First-principles data

When ScCo2Sn (Fm-3m) (+1.5% biaxial strain in the (001) plane) is calculated with HSE06 hybrid DFT (remark: doubtful), the cell volume per atom is 16.5 A^3/atom. In experiments on unstrained ScCo2Sn (Fm-3m), the volume is 14.81 Å³/atom (diffraction).
We ran DFT (PBEsol) on Mo3WSe12 (P-1) and found that its cell volume per atom is 21.9 A^3/atom.
When Lu4Ir2AgAuC2 (I4/mmm) is calculated with r2SCAN meta-GGA, the a is 6.857 Å, the c-axis lattice parameter is 7.673 Å, the D_calc is 13.01 g/cc, the average nearest-neighbour interatomic distance is 2.355 Å, the minimum first-shell coordination distance d_min of Ag is 3.091 Å and the longest Ag–neighbour distance in the first coordination sphere is 3.428 Å.
We ran TASK on Na3Li3TePo2 (Imm2) and found that its conduction-band effective mass is 0.26 m_e.